Computed values

compound, space group, system, functional, remark, result, measured
V3ZnCu, #107, -, PBEsol, -, formation energy per atom 0.0 eV per atom, -
TiSi2C3, #156, P = 5 GPa, r2SCAN, -, cell volume per atom 11 Å³ per atom, -
Ba4Zr3PbO12, #229, +1.6% [111] uniaxial strain, r²SCANh, -, theoretical E_gap 3.7 eV, -
FeAu, #129, -, LDA, -, N(E) within ~0.2 eV of E_F 0.771 states/eV per atom; average Fermi velocity 3.743 10⁵ m/s; spin polarization around the Fermi energy -52.04 %; max. atomic spin moment m_s 2.531 μ_B, "FeAu (P4/mmm): ordered moment = 2.5 μB (film, for Fe)"
In4Al2NP5, #6, -, MACE-MPA-0 (machine-learned potential), -, lowest optical phonon frequency at Γ (imaginary shown as negative) 55.69 cm⁻¹, -
SrPt2SiAl, #119, lattice fixed to that of SrPt2GaAl, r2SCAN, -, ρ(300 K) 22 μΩ-cm, -
CsRb2MnO4, I-4, on the lattice of CsRb2ReO4, HISS, -, max. atomic spin moment m_s 1.685 μ_B, -
NbRuMo2, #123, -, PBEsol, -, bulk modulus B 265 GPa, -
PbSn2ZnTe4, C2/m, on the lattice of CdSn2ZnTe4, r2SCAN, -, lowest optical phonon frequency at Γ (imaginary shown as negative) 35.42 cm⁻¹, -
ZrCr2SiC4, P3m1, -, r2SCAN, without LO-TO splitting, ω_max(Γ) 717 cm⁻¹, -
SrSc2Te4, P2/m, -, HSE06, -, formation energy per atom -1.6 eV per atom, -
Ag3AsO4, #161, -, r2SCAN, -, cell volume per atom 14 Å³ per atom, Ag3AsO4 (P-43n): volume = 14.31 Å³/atom (diffraction)
Fr2AgAsCl6, #225, "(001) biaxial strain, ε = +2.4%", PET-MAD-S 1.6+D3(BJ) (machine-learned potential), -, strain energy 6.090 meV/atom; average in-plane stress (tensile positive) 1.370 GPa, -
ordered GaSe0.5S0.5, #160, +1% axial strain along [1-100] at fixed cross-section, r²SCAN+D3(BJ), without LO-TO splitting, ω_max(Γ) 346 cm⁻¹, "unstrained GaSe0.5S0.5 (alloy, layered hexagonal, P63/mmc): highest zone-centre phonon = 340 cm⁻¹ (Raman spectroscopy)"
ordered Si0.5Sn0.5, #186, "(0001) biaxial strain, ε = -2%", MS-PBEl, -, cell volume per atom 27 Å³ per atom, -
ordered Hf0.5Zr0.5Ni2, #216, -, HSE06, -, N(E) within ~0.2 eV of E_F 0.438 states/eV per atom, -